DFT results

Crystal & Space group & expt. & Functional & Result \\
\hline
ordered Zr$_{0.5}$Ti$_{0.5}$O$_{2}$ & P2/c & Zr0.5Ti0.5O2 (alloy, Pbcn): band gap 3.65 eV (diffuse reflectance at room temperature) & PBE & theoretical direct gap E$_{g}$^dir 3.35 eV \\
Na$_{4}$NiOF$_{4}$ & P4/nmm & - & r2SCAN+U & theoretical direct gap E$_{g}$^dir 3.61 eV \\
CsBaBi & P$\bar{6}$2m & - & HSE06 & theoretical direct gap E$_{g}$^dir 0.68 eV \\
Rb2PbO3 & Cmc21 & Rb2PbO3 (Pnma): density 5.84 g/cm³ (single crystal, X-ray density, X-ray diffraction) & HSE06 & theoretical direct gap E$_{g}$^dir 2.77 eV; density 5.74 g/cm^3; energy relative to competing phases -45 meV/atom \\
sodium plumbate & C2/c & - & HSE06 & theoretical direct gap E$_{g}$^dir 2.01 eV \\
CoWI5 & Ama2 & - & r2SCAN+U+rVV10 & theoretical direct gap E$_{g}$^dir 2.19 eV \\
NaLiAl$_{2}$Te$_{4}$ & I$\bar{4}$2m & - & HSEsol & theoretical direct gap E$_{g}$^dir 2.21 eV; density 3.95 g/cm^3; energy relative to competing phases 58 meV/atom \\
CsK$_{2}$Au$_{3}$S$_{3}$ & Cmcm & - & HSE06 & theoretical direct gap E$_{g}$^dir 3.10 eV \\